{"formula": "FeB-type manganese monoboride", "sg": "#62", "experiment": "volume = 8.59 Å³/atom (300 K, diffraction)", "xc": "revPBE", "atomic volume [A^3/atom]": 8.5}
{"formula": "wurtzite aluminum nitride", "sg": "#186", "experiment": "zone-centre LO phonon = 917 cm⁻¹ (wurtzite, E1)", "xc": "BLYP", "remark": "the highest of several in any direction", "LO phonon frequency at Γ [cm⁻¹]": 878}
{"formula": "strontium chromate (SrCrO4)", "sg": "#14", "xc": "PBE0", "computed min. direct gap [eV]": 5.23}
{"formula": "tetragonal platinum(II) sulfide", "case": "structure from r2SCAN relaxation", "experiment": "cohesive energy = 4.83 eV per atom", "xc": "AFQMC", "cohesive energy (Ec) [eV per atom]": 4.99}